| Formula | Symmetry | Case | measured | Method | Remark | Result |
|---|---|---|---|---|---|---|
| MgB | P63/mmc | - | - | r2SCAN | - | D_calc 2.00 g cm⁻³; formation energy with respect to competing phases 306 meV/atom; cohesive energy 3.78 eV atom⁻¹; electronic density of states at the Fermi level N(E_F) 0.22 per eV per atom |
| GdY2Sc2ZrO12 | P1 | - | - | r2SCAN | the magnetic order is undecided | net spin moment 0.39 μB per atom |
| Co2Ir5Zn | P-6m2 | - | - | r2SCAN | the magnetic order is undecided | net spin moment 0.64 μB per atom |
| MgBe4TeSe4 | P21 | - | - | r2SCAN+rVV10 | - | E_f -0.91 eV atom⁻¹ |
| Ni7Si16H | R3m | spin-paired calculation | - | r2SCAN | - | V/N 13.0 Å³/atom |
| TiGeF6 | R3 | - | - | r2SCAN | - | V/N 15.8 Å³/atom |
| D03 FeCo3 | - | - | - | r2SCAN | - | modulus of rigidity 103 GPa; Young's modulus (Y) 264 GPa |
| AlSiCN | P3m1 | - | - | r2SCAN | - | E_f -0.93 eV atom⁻¹ |
| La2Al2O | Fd-3m | - | - | r2SCAN | - | D_calc 5.55 g cm⁻³; formation energy with respect to competing phases 68 meV/atom; cohesive energy 5.08 eV atom⁻¹; electronic density of states at the Fermi level N(E_F) 0.54 per eV per atom |
| SnGe7 | P-43m | (110) surface | - | r2SCAN+rVV10 | - | surface energy 1.18 J/m^2 |
| Fe3O2(BO3) | Pbam | - | - | r2SCAN+U | - | compression modulus 173 GPa |
| CaInN (110) | P4/nmm | - | - | r2SCAN | - | vacuum work function 3.46 eV |
| Cu2Al2TeSe3 | C2 | - | - | HSE06 | - | V/N 23.3 Å³/atom |
| ZrTa4As | P4/nmm | - | - | PBEsol | - | D_calc 13.41 g cm⁻³; formation energy with respect to competing phases 193 meV/atom; electronic density of states at the Fermi level N(E_F) 1.00 per eV per atom |
| Ge3MoTe3O2F16 | C2 | - | - | r2SCAN+rVV10 | - | calculated smallest valence-to-conduction band separation at the same k-point 2.14 eV |
| LaNiGe3 (100) | I4mm | - | - | RPBE | - | RPBE adsorption energy of H 0.11 eV; adsorption energy of CH3 calculated with the RPBE functional 0.88 eV; RPBE ΔΔE_ads (H − CH3) -0.77 eV |
| Mn2FeNiB4 | P-1 | - | - | r2SCAN | - | D_calc 6.78 g cm⁻³; cohesive energy 5.41 eV atom⁻¹; electronic density of states at the Fermi level N(E_F) 0.246 per eV per atom |
| Li7BiTe2 | Immm | - | - | HSE06 | - | calculated smallest valence-to-conduction band separation at the same k-point 1.66 eV; calculated band-gap energy (incl. SOC) 1.40 eV |
| CuCo2O4H | R-3m | - | - | r2SCAN+U | - | net spin moment 0.00 μB per atom |
| Mg4Al6OS12 | I-43m | - | - | r2SCAN | - | net spin moment 0.00 μB per atom |
| SnSb32O47 | P1 | - | - | r2SCANh | - | calculated E_gap 1.51 eV |
| Ba2Ta15O32 | R-3 | - | volume = 12.61 Å³/atom (diffraction) | r2SCAN | - | V/N 12.8 Å³/atom |
| Cs5AuSe2 | I4/mcm | - | - | HSE06 | - | calculated E_gap 1.65 eV |
| LiGaZrSn2Ta2O13 | C2221 | - | - | HSE06 | - | E_f -2.47 eV atom⁻¹ |